Computed values

LDA run on Na3AgI3Br [Pm-3m] (remark: doubtful: it includes the strain energy of another functional's geometry) finished: energy of formation = -1.3 eV/atom
PET-OMAD-S (machine-learned potential) run on Ag2ZnSiSSe3 [Cm, No. 8], -1.6% isotropic strain within the (100) plane (remark: without LO-TO splitting) finished: top optical phonon = 469 cm-1
PET-OMAD-S (machine-learned potential) run on MoSiSb [I4mm, No. 107] (remark: without LO-TO splitting) finished: top optical phonon = 300 cm-1
HISS+SOC run on CoAuBi3 [P21/m, No. 11] finished: calculated band gap = 0.0 eV
G0W0+BSE run on CrVO4-type indium phosphate finished: refractive index at 589 nm with excitons = 1.797; vs experiment: refractive index = 1.618 (orthorhombic, middle principal value)
HISS run on ZrCoNiSi2 [I-4m2, No. 119], uniaxial strain ε = -2% along [001] finished: density of states within about 0.2 eV of the Fermi level = 0.225 states/eV per atom, spin polarisation near the Fermi level = 16.69 %, largest spin moment on one atom = 1.597 μB, energy relative to the unstrained cell = 3.767 meV/atom, uniaxial stress, positive in tension = -4.586 GPa
HSE06 run on InGa6P7 [I-4m2] finished: calculated band gap = 2.2 eV
PBEsol run on RuNiCu [I4mm] finished: resistivity times mean free path, ρλ (mean over directions) = 5.985 10⁻¹⁶ Ω m², resistivity times mean free path, ρλ (in the basal plane) = 5.224 10⁻¹⁶ Ω m², resistivity times mean free path, ρλ (along c) = 8.445 10⁻¹⁶ Ω m², Poisson's ratio (Hill average) = 0.320, longitudinal speed of sound in a polycrystal = 5.854 km/s, transverse speed of sound in a polycrystal = 3.011 km/s
PBEsol run on MgPtCuGa [F-43m, No. 216] finished: elastic constant C44 = 70.98 GPa, Poisson's ratio (Hill average) = 0.401
vdW-DF run on In4Al3As2P5 [R3m, No. 160] (remark: doubtful: it includes the strain energy of another functional's geometry) finished: energy of formation = -0.4 eV/atom
PBEsol+DMFT run on KMnSe2 [I-4m2, No. 119] finished: largest lasting moment of a d shell in the paramagnet = 3.926 μB, largest instantaneous moment of a d shell = 4.068 μB
r2SCAN run on NaAuF6 [R-3m, No. 166], 1.5 GPa finished: volume = 13 Å³/atom
LDA run on HfTe [P-6m2], at 4 GPa finished: volume = 22 Å³/atom
MS2 run on Hf3MoIr2 [Cmmm, No. 65] finished: density of states within about 0.2 eV of the Fermi level = 0.422 states/eV per atom
PET-OMat-S (machine-learned potential) run on Sr2Mg2PdPtSi4 [C222, No. 21], ε_biax = +2.25% in the (100) plane, all other strains zero finished: energy relative to the unstrained cell = 11.02 meV/atom, mean in-plane stress, positive in tension = 3.799 GPa
LDA run on Pt3Au [P4/mmm, No. 123] finished: volume = 15 Å³/atom
PBEsol run on ordered Cd0.4Zn0.6S0.4Se0.6 [Imm2, No. 44], +1% isotropic strain within the (001) plane finished: lowest optical phonon at the zone centre (negative if imaginary) = 35.49 cm⁻¹
HSE06 run on MgWRh2 [P4/mmm, No. 123] finished: energy of formation = -0.4 eV/atom
r2SCAN run on CuIrS2 [P21/m, No. 11] (remark: doubtful) finished: hole mass (harmonic mean over directions) = 0.726 m_e
CHGNet 0.3.0 (machine-learned potential) run on NbRh [P4/mmm, No. 123] finished: volume = 16 Å³/atom; vs experiment: volume = 15.38 Å³/atom (diffraction)
PBEsol run on GaSi5 [P-3m1, No. 164] (remark: without LO-TO splitting) finished: top optical phonon = 297 cm-1
PET-OMAD-S (machine-learned potential) run on TiRu2IrAl2 [Cmmm, No. 65] finished: shear modulus (Hill average) = 112.7 GPa, Young's modulus (Hill average) = 287.5 GPa, Poisson's ratio (Hill average) = 0.276, longitudinal speed of sound in a polycrystal = 5.990 km/s, transverse speed of sound in a polycrystal = 3.333 km/s, elastic Debye temperature = 463.6 K
r2SCAN+D3(BJ) run on YHBrI [P63mc, No. 186], uniaxial strain ε = +1% along [0001] finished: volume = 25 Å³/atom
SevenNet-0 (machine-learned potential) run on rock-salt SnSb [Fm-3m] finished: volume = 30 Å³/atom; vs experiment: volume = 28.79 Å³/atom (diffraction)